First-principles data

Formula, Space group, System, Method, Remark, Result, experiment
ZrIr2Zn, P4/mmm, -, GGA-PBEsol, -, atomic volume 15.2 A^3/atom, -
Pt4TiGa3Ge4, P-43m, -, MACE-MPA-0 (machine-learned potential), -, bulk elastic modulus 103 GPa, -
ScNiRhSi2, I-4m2, -, GGA-PBEsol, without LO-TO splitting, highest-frequency Γ mode without LO–TO splitting 512 cm⁻¹, -
Zr2HfO, "Cmmm, #65", using the HfTi2O cell parameters, GGA-PBEsol, without LO-TO splitting, highest-frequency Γ mode without LO–TO splitting 657 cm⁻¹, -
Y4O, "Pm-3m, #221", -, GGA-PBEsol, -, density of electronic states g(E) within roughly 0.4 eV on either side of the Fermi level 1.101 states/eV per atom; polycrystalline shear modulus in the Voigt-Reuss-Hill approximation 27.05 GPa; VRH-averaged elastic modulus E 71.44 GPa; c11 79.88 GPa; c12 59.59 GPa; c44 50.86 GPa, -
Mo4S2Se5Te, "P3m1, #156", using the Ti4S2Se5Te cell parameters, r²SCAN, -, density of electronic states g(E) within roughly 0.4 eV on either side of the Fermi level 0.639 states/eV per atom, -
Al2ZnNi5, "Cmmm, #65", -, GGA-PBEsol, -, bulk elastic modulus 188 GPa, -
α-Sn, Fd-3m, +1.2% biaxial strain in the (001) plane, MACE-MPA-0 (machine-learned potential), -, atomic volume 36.1 A^3/atom, unstrained Sn (Fd-3m): volume 34.19 Å³/atom (diffraction)
CdBaOS, "P6_3mc, #186", -, GGA-PBEsol, -, polycrystalline shear modulus in the Voigt-Reuss-Hill approximation 21.97 GPa; VRH-averaged elastic modulus E 58.36 GPa; c11 96.08 GPa; c12 51.45 GPa; c13 41.66 GPa, -
RhTa5, "P4/mmm, #123", (001)-plane biaxial strain: -2%, r²SCAN, without LO-TO splitting, highest-frequency Γ mode without LO–TO splitting 196 cm⁻¹, -
PoSe2, C2/m, -, DD-RSH-CAM, -, calculated bandgap energy 0.89 eV, -
Cd2K2OSe2, "C2/m, #12", (010)-plane biaxial strain: +1.5%, HSE, -, calculated bandgap energy 2.19 eV, -
ZrS2, "R-3m, #166", (0001)-plane biaxial strain: +1%, rVV10, -, atomic volume 23.6 A^3/atom, -
CdZnHgSe3, "Cc, #9", -2% uniaxial strain parallel to [010], WC, doubtful: the gap is so narrow that the bands may be crossed or inverted, calculated E_g (direct) 0.045 eV, -
Al2GeSe, I-42d, +3% biaxial strain in the (001) plane, EV93, -, "relative permittivity ε_r (electronic contribution, averaged over directions) 9.786; direction-averaged n(0) 3.128", -
SrBaH3I, "C2/m, #12", -, r²SCAN, -, static dielectric constant κ 11.9, -
CsKH2I4, I422, -, r²SCAN, -, "lowest zone-center optical phonon frequency (negative if imaginary) 18.85 cm⁻¹; relative permittivity ε_r (electronic contribution, averaged over directions) 3.158; direction-averaged n(0) 1.777; birefringence Δn (n_e − n_o) -0.238", -
CoPdCu2N, P4/mmm, -3% biaxial strain in the (001) plane, r²SCAN, -, spin polarization near E_F -64.16 %; largest on-site spin moment 1.722 Bohr magnetons; ⟨σ_∥⟩ (tension positive) -8.950 GPa, -
NaNbOCl4, C2, -, HSE06+D3(BJ), -, calculated bandgap energy 3.60 eV, -
PdGeTe, "Pmn2_1, #31", -, PET-MAD-S 1.6 (machine-learned potential), -, lowest zone-center optical phonon frequency (negative if imaginary) 81.76 cm⁻¹, -
AlHfC2, "P4/mmm, #123", -, MS0, -, calculated bandgap energy 0.00 eV, -
AuPt2Hf, "I4/mmm, #139", (001)-plane biaxial strain: +0.5%, HSE, -, calculated bandgap energy 0.00 eV, -
KHSe, Ama2, -, GGA-PBEsol, -, "lowest zone-center optical phonon frequency (negative if imaginary) 30.05 cm⁻¹; relative permittivity ε_r (electronic contribution, averaged over directions) 2.463; direction-averaged n(0) 1.569", -
Cu2YLaO2Te2, "P4mm, #99", -, GGA-PBEsol, doubtful, electron effective mass 1.43 m_0, -